Co2NiPd8 [C2/m]
functional: r2SCAN meta-GGA
E_f: 0.00 eV atom⁻¹

Ni2MnAl [P4/mmm]
functional: r2SCAN meta-GGA
E_f: -0.48 eV atom⁻¹
expt.: Ni2MnAl (alloy, Pm-3m): formation enthalpy = -128 kJ/mol (high-temperature direct reaction calorimetry)

NaCe2Se4 [I-42d]
functional: r2SCAN meta-GGA
E_f: -1.91 eV atom⁻¹

NiAlP [F-43m]
functional: r2SCAN meta-GGA
E_f: -0.56 eV atom⁻¹

LiThBr4 [P2/m]
functional: r2SCAN+rVV10
E_f: -1.75 eV atom⁻¹

Bi2Po2S [R-3m]
functional: r2SCAN+rVV10
E_f: -0.27 eV atom⁻¹

K2Sr2NpO6 [C2/m]
functional: r2SCAN meta-GGA
E_f: -2.81 eV atom⁻¹

HfTi4Ta [C2/m]
functional: r2SCAN meta-GGA
E_f: 0.09 eV atom⁻¹

BaZn2GaSi [I4mm]
functional: r2SCAN meta-GGA
E_f: -0.37 eV atom⁻¹

Ba2LaCu4O8 [Cmmm]
functional: r2SCAN meta-GGA
E_f: -1.87 eV atom⁻¹

Tl3TbTm2Se6 [C2/m]
functional: r2SCAN+rVV10
E_f: -1.60 eV atom⁻¹

Eu5Pt4 [Pnma]
functional: r2SCAN meta-GGA
E_f: -1.00 eV atom⁻¹

La2Pd5Pt [Pbam]
functional: r2SCAN meta-GGA
E_f: -0.84 eV atom⁻¹

VNi2Rh6 [C2/m]
functional: r2SCAN meta-GGA
E_f: -0.14 eV atom⁻¹

TiNbAu [P4/nmm]
functional: r2SCAN meta-GGA
E_f: -0.32 eV atom⁻¹

Mg2TiIn4 [I4/mmm]
functional: r2SCAN meta-GGA
E_f: -0.17 eV atom⁻¹

CaSc2Ru [P4/mmm]
functional: r2SCAN meta-GGA
E_f: -0.30 eV atom⁻¹

Ti3InN [Cmcm]
functional: r2SCAN meta-GGA
E_f: -1.00 eV atom⁻¹

B2 NaCl
functional: r2SCAN meta-GGA
E_f: -1.94 eV atom⁻¹
expt.: NaCl (Fm-3m): formation enthalpy = -411.2 kJ/mol (298 K, Kubaschewski thermochemical tables)

K2CaZr3O8 [R3m]
functional: r2SCAN meta-GGA
E_f: -3.19 eV atom⁻¹

Cs3Be2PaO6 [P-3m1]
functional: r2SCAN meta-GGA
E_f: -2.69 eV atom⁻¹

Sr2IrAuN [P4/mmm]
functional: r2SCAN meta-GGA
E_f: -0.79 eV atom⁻¹

Y2FeGaC [P4/mmm]
functional: r2SCAN meta-GGA
E_f: -0.47 eV atom⁻¹

Pt5Cu3 [R-3m]
functional: r2SCAN meta-GGA
E_f: -0.16 eV atom⁻¹